Bi2Se3 (R-3m): calculated and measured properties

### Lattice thermal conductivity at 300 K
| source | value | notes |
|---|---|---|
| Boltzmann equation in r²SCAN+rVV10 | 2.04 W/(m K) | calculated |
| lab | 2.4 W/(m K) | thermal conductivity, 298 K |
| lab | 1.34 W/(m K) | thermal conductivity, 300 K |

### Formation energy
| source | value | notes |
|---|---|---|
| DFT-r2SCAN | 0.095 eV/atom | calculated |
| PET-OMat-S (machine-learned potential) | 0.084 eV/atom | calculated |
| DFT (LDA) | -0.364 eV/atom | calculated |
| PET-OMAD-S (machine-learned potential) | -0.007 eV/atom | calculated |
| DFT-PBEsol | 0.006 eV/atom | calculated |
| HSE06+D3 | -0.42 eV/atom | calculated |
| lab | -33.9 kcal/mol, or -0.294 eV/atom | formation enthalpy, 298 K, free-energy function of solid estimated, Knudsen effusion |
| lab | -139.6 kJ/mol, or -0.2894 eV/atom | formation enthalpy, powder, 298 K, EMF of concentration cells |

### Band gap
| source | value | notes |
|---|---|---|
| QSGW with the vertex | 0.69 eV | calculated |
| MGGAC | 0.00 eV | calculated |
| LAK | 0.00 eV | calculated |
| DFT-r2SCAN | 0.00 eV | calculated |
| DFT-HSE06 | 0.00 eV | calculated |
| WC | 0.00 eV | calculated |
| SCAN | 0.00 eV | calculated |
| HSEsol | 0.00 eV | calculated |
| DFT-PBEsol | 0.00 eV | calculated |
| HSE06+D3 | 0.58 eV | calculated |
| lab | 0.3 eV | 298 K |
| lab | 0.35 eV | rhombohedral alpha |

### Lattice constant c
| source | value | notes |
|---|---|---|
| DFT-r2SCAN | 27.87 Å | calculated |
| lab | 28.701 Å | rhombohedral, 300 K, hexagonal setting, powder XRD |
| lab | 28.59 Å | - |
| lab | 28.615 Å | rhombohedral tetradymite-type, hexagonal setting |

### Lattice constant a
| source | value | notes |
|---|---|---|
| DFT-r2SCAN | 4.143 Å | calculated |
| lab | 4.156 Å | powder X-ray diffraction |

### Bulk modulus
| source | value | notes |
|---|---|---|
| DFT (LDA) | 44 GPa | calculated |
| lab | 32.9 GPa | powder, equation-of-state fit |
| lab | 53 GPa | rhombohedral tetradymite, 300 K, high-pressure powder XRD |

### Density
| source | value | notes |
|---|---|---|
| DFT-r2SCAN | 7.871 g/cm³ | calculated |
| HSE06+D3 | 7.98 g/cm³ | calculated |
| DFT (LDA) | 8 g/cm³ | calculated |
| lab | 7.68 g/cm³ | paraguanajuatite, single crystal |
| lab | 7.51 g/cm³ | tetradymite |
| lab | 7.27 g/cm³ | solid at its melting point |
| lab | 7500 kg/m³, or 7.5 g/cm³ | - |

### Volume
| source | value | notes |
|---|---|---|
| DFT-PBEsol | 26.48 Å³/atom | calculated |
| PET-OMat-S (machine-learned potential) | 28.12 Å³/atom | calculated |
| GFN1-xTB (tight binding) | 24.52 Å³/atom | calculated |
| PET-OMAD-S (machine-learned potential) | 26.63 Å³/atom | calculated |
| DFT-r2SCAN | 27.62 Å³/atom | calculated |
| HSE06+D3 | 27.26 Å³/atom | calculated |
| DFT (LDA) | 27.19 Å³/atom | calculated |
| lab | 28.38 Å³/atom | diffraction |